In experiments on PtSi (Pnma), the formation enthalpy is -120 kJ/mol (298.15 K).
Q: What does revTPSS give for orthorhombic PtSi (space group Pnma)?
A: The formation energy per atom is -0.69 eV per atom.

As measured, LaC2 (I4/mmm) has a formation enthalpy of -17 kcal/mol (298 K).
Q: What does DFT (PBE) give for tetragonal LaC2 (space group I4/mmm)?
A: The formation energy per atom is -0.16 eV per atom.

When ZrNi5 (F-43m) is measured, the formation enthalpy is -209.9 kJ/mol (powder, calorimetry).
Task: estimate the vdW-DF3-opt2 result for AuBe5-type ZrNi<sub>5</sub> (space group F-43m).
Answer: formation energy per atom -0.35 eV per atom

When HfC (Fm-3m) is measured, the formation enthalpy is -225.9 kJ/mol (cubic, 298 K).
Task: estimate the optB88-vdW result for rock-salt HfC (space group Fm-3m).
Answer: formation energy per atom -1.03 eV per atom

In the lab, SeO2 (P42/mbc) shows a formation enthalpy of -53.8 kcal/mol (298 K).
Q: What does hybrid DFT (HSE06) give for SeO2 (space group P42/mbc)?
A: The formation energy per atom is -0.62 eV per atom.

When WB (I41/amd) is measured, the formation enthalpy is -63 kJ/mol (α, tetragonal Bg α-MoB-type, 298 K).
Q: What does hybrid DFT (HSE06) give for α-WB?
A: The formation energy per atom is -0.39 eV per atom.

Q: What does PBE+D3 give for jamesonite Pb<sub>4</sub>FeSb<sub>6</sub>S<sub>14</sub> (remark: D3 may have made this false)?
A: The formation energy per atom is -0.41 eV per atom.

Task: estimate the B3LYP result for Yb2CdS4 (space group Fd-3m).
Answer: formation energy per atom -1.65 eV per atom